At the SevenNet-0 (machine-learned potential) level, barium metatitanate in C2/m shows a volume of 17.0 Å³ per atom. When BaTiO3 (R3m) is measured, the volume is 12.83 Å³/atom (diffraction).
According to HSE, Al substituting for Sn (site 1 of 3) in Ba2Ir3AgSn4 in C222 (1 in 12) has an electronic DOS in a window of about ±0.4 eV centered on the Fermi energy of 0.560 states/eV per atom.
According to vdW-DF3-opt1, the (1 1 0) facet of AlMoRu₂ in P4/mmm (4.2 Å film) has a vacuum work function of 4.94 eV.
According to vdW-DF2, a neutral Ge vacancy (next to 6 Co and 3 Mn) in MnCoGe in P31m (27-atom cell) has an electronic DOS in a window of about ±0.4 eV centered on the Fermi energy of 0.860 states/eV per atom, an electron spin polarization in an energy window around E_F of -9.42 %, a total spin moment m_s of the cell of 32.73 Bohr magnetons and a largest atomic spin magnetic moment of 2.906 Bohr magnetons.
At the r²SCAN level, ordered Hf₀.₂Zr₀.₃Ti₀.₅Zn in I4mm shows a formation enthalpy of -0.25 eV atom⁻¹.
At the GGA-PBEsol level, the (110) surface of Ta2AuAl in P4mm (8.0 Å film) shows a vacuum work function of 4.60 eV.
At the r2SCANh level, a P_As center in As₂CdCs₂Sr in P4̄m2 (1 in 16) shows a calculated largest spacing between adjacent energy levels near the Fermi level of 1.429 eV and a calculated occupied-unoccupied gap of 1.429 eV.
At the MACE-MPA-0 (machine-learned potential) level, GaPtU in P6̄2m shows a compression modulus of 135 GPa.
At the GGA-PBEsol level, the (0 0 1) facet of Ag₂Mg₄Sr in P4₂/mnm (11.4 Å film) shows a γ_surf of 0.85 J m-2.
According to r2SCAN+D3(BJ)-ATM, a neutral Al vacancy (next to 1 P and 3 Sb) in Al5PSb4 in I-4 (40-atom cell, from the pure elements) (remark: doubtful) has a formation energy E_f of 3.36 eV.
According to HSE, the (101̄0) facet of Au₂CuNi₃Sn₆ in P3̄1m (12.2 Å film) has a calculated band gap of 0.00 eV.
According to r2SCAN-L, IrPb in Cmcm has an electronic DOS in a window of about ±0.4 eV centered on the Fermi energy of 0.579 states/eV per atom.
According to GGA-PBEsol, a Ca_K center (9-fold site) in Br₃InK in P3̄ (1 in 8) (remark: doubtful: the moment doesn't fit the electron count, so bands are partly filled on this k-mesh) has a total spin moment m_s of the cell of 0.778 Bohr magnetons and a largest atomic spin magnetic moment of 0.142 Bohr magnetons.
According to HSE, a (101) film of Zr2Ge (about 10 Å thick) has a calculated band gap of 0.00 eV.
According to r²SCAN, the (1 1 0) facet of antimony oxysulfide in Cmc2₁ (3.7 Å film) (remark: doubtful: it includes the strain energy of another functional's geometry) has a γ_surf of 0.19 J m-2.
At the r²SCAN level, a neutral v_Zn center in LaSc₂Zn in P4/mmm (32-atom cell) shows an average outward displacement of the defect's nearest neighbors of -0.048 Å and a max. displacement of host atoms of 0.101 Å.